First-principles data

## C12H18Cd2Cl4N6S2 (space group P-1)
PBEsol+D3 results
remark: doubtful
hole mass (harmonic mean over directions): 5.313 m_e

## Bi2FeSrO6 (space group R3, no. 146)
DFT (PBEsol) results
magnetic moment: 0.40 μB/atom

## AlTi3N2 (space group P63/mmc, no. 194)
DFT (PBEsol) results
density of states within about 0.4 eV of the Fermi level: 0.450 states/eV per atom
shear modulus (Hill average): 135.3 GPa
Young's modulus (Hill average): 327.8 GPa
elastic constant C11: 362.5 GPa
elastic constant C12: 86.37 GPa
elastic constant C13: 116.7 GPa

## tetragonal silver indium sulfide
HSE06 hybrid DFT results
volume: 24.8 Å³/atom
measured: volume = 24.16 Å³/atom (diffraction)

## tetragonal BiOBr (space group P4/nmm)
B1WC results
calculated band gap: 3.21 eV
measured: band gap = 2.75 eV

## PtYCd2 (space group Cmcm, no. 63)
DFT (PBEsol) results
elastic Debye temperature: 219.3 K

## NbHf2Ge2 (space group P4/mbm, no. 127)
HSE06 hybrid DFT results
calculated band gap: 0.00 eV

## GaBaP2O8 (space group C2/m, no. 12)
AM05 results
remark: doubtful: it includes the strain energy of another functional's geometry
formation energy: -2.22 eV/atom